formula, space group, system, functional, remark, result, measured
Ca2Co2CuO5, "Amm2, no. 38", +1% isotropic strain within the (001) plane, r²SCAN, -, unit-cell edge length a 3.236 Å; b 3.862 Å; c 19.09 Å; mass density 4.755 g/cm3; mean NN distance 2.016 Å; shortest Cu–X distance (X in the first shell) 1.900 Å, -
CaHgPH, "P63mc, no. 186", -, GGA-PBEsol, -, formation energy per atom -0.5 eV atom⁻¹, -
Sc4RuCo2Zn, "R-3m, no. 166", -, r²SCAN, -, computed E_gap 0.0 eV, -
Mn2Co21B6, "Fm-3m, no. 225", -1.5% isotropic strain within the (001) plane, GGA-PBEsol, -, cell volume per atom 9 Å³ per atom, -
MgYPd5AsP, "P4mm, no. 99", -, GGA-PBEsol, -, DOS near EF (about ±0.2 eV) 0.263 states/eV per atom, -
Ta2Zn, "Fmmm, no. 69", -, r²SCAN, -, cell volume per atom 17 Å³ per atom, -
Ca2Au4GaGe3, "P-4m2, no. 115", P = 8 GPa, GGA-PBEsol, -, cell volume per atom 19 Å³ per atom, -
CrCo7, "P-6m2, no. 187", -, r²SCAN, doubtful, cell volume per atom 11 Å³ per atom, -
Ti2HfS4Se2, Cm, at 4 GPa, OFR2, -, computed E_gap 0.0 eV, -
TlInF6, "R-3, no. 148", -, r²SCAN, doubtful: two programs disagree under PBEsol, Poisson's ratio from the Hill-averaged bulk and shear moduli 0.230; polycrystalline P-wave velocity 2.893 km s⁻¹, -
CrW3C2N2, "P3m1, no. 156", -, HSE, -, cell volume per atom 10 Å³ per atom, -
Ga4B2N4AsP, "Cm, no. 8", -, HSE, -, computed E_gap 1.9 eV, -
V2NiRh, "Cmcm, no. 63", -, PBEsol+DMFT, -, maximum dynamically screened moment of a d shell in the paramagnetic state 0.445 μB; largest instantaneous d-shell moment m_inst 1.934 μB; mass enhancement factor 1.464, -
As3Se2S2, "C2/m, no. 12", -, SCAN+rVV10, -, computed E_gap 0.0 eV, -
chalcopyrite magnesium silicon arsenide, "I-42d, no. 122", "(100) biaxial strain, ε∥ = -4.5%, ε⊥ = 0", r²SCAN, -, computed E_gap 1.2 eV, unstrained MgSiAs2 (I-42d): band gap = 1.83 eV
CH4N2Se, "Pmc21, no. 26", -, r2SCAN+D3(BJ), -, CBM effective mass 2.08 mₑ, -
Y4PSe2Te, P2/m, -, mBEEF, -, DOS near EF (about ±0.2 eV) 0.369 states/eV per atom, -
ZrSPo, "Pnma, no. 62", under uniaxial strain of +1% in the [100] direction, HSE06+D3(BJ), -, computed E_gap 0.0 eV, -
B2 MnPd, "Pm-3m, no. 221", -, GGA-PBEsol, not the ground state, "DOS near EF (about ±0.2 eV) 0.587 states/eV per atom; spin polarization ratio near the Fermi energy -55.67 %; maximum spin magnetic moment on a single atom 3.871 μB; magnetocrystalline anisotropy energy (MAE, easy axis positive) 0.000 meV/atom; Ku 0.000 MJ/m³; element-resolved orbital moment for the most magnetic element 0.006 μB", "MnPd (P4/mmm): ordered moment = 4.4 μB (for Mn, neutron diffraction)"
NaLiMgZrSe4, "P2/m, no. 10", -, SCAN, -, hole effective mass mh* harmonically averaged over directions 0.495 mₑ, -
B13N2, R-3m, -, r2SCAN-L, -, DOS near EF (about ±0.4 eV) 0.183 states/eV per atom, -
C10ZnMn2O10, P-1, -, CAM-B3LYP, -, computed E_gap 7.1 eV, -
Sc4BSb2, "I4/mmm, no. 139", -, r²SCAN, -, formation energy per atom -0.9 eV atom⁻¹, -
Sc6C, P-31m, -, HSE, -, cell volume per atom 22 Å³ per atom, -
Cu2HgTiS4, I-42m, +0.75% uniaxial strain along [100], PBE0, -, computed E_gap 2.0 eV, -
Hf8Cr, "I4/mmm, no. 139", -, PET-OMat-S (machine-learned potential), without LO-TO splitting, highest phonon wavenumber at q = 0 (without LO–TO splitting) 180 cm^-1, -
WInO4, P-3m1, -, GGA-PBEsol, -, cell volume per atom 18 Å³ per atom, -
Zn2Si2AsP2Sb, P1, -, GGA-PBEsol, -, hole effective mass mh* harmonically averaged over directions 0.184 mₑ, -
Hg4SnS3Te2, "R3m, no. 160", -, r2SCAN+rVV10, -, formation energy per atom -0.1 eV atom⁻¹, -
Pb2AlNbO6, Fm-3m, +1.2% uniaxial strain along [110], GGA-PBEsol, -, computed smallest valence-to-conduction band gap at the same k-point 2.485 eV, -
Y4GeSe3, "P2/c, no. 13", in the Sc4GeSe3 lattice, r²SCAN, -, mean NN distance 2.714 Å; average nearest-neighbor distance at the 6-coordinate Y site 2.747 Å, -
NaAuTeSe2, "C2/c, no. 15", -, r²SCAN, -, cell volume per atom 28 Å³ per atom, -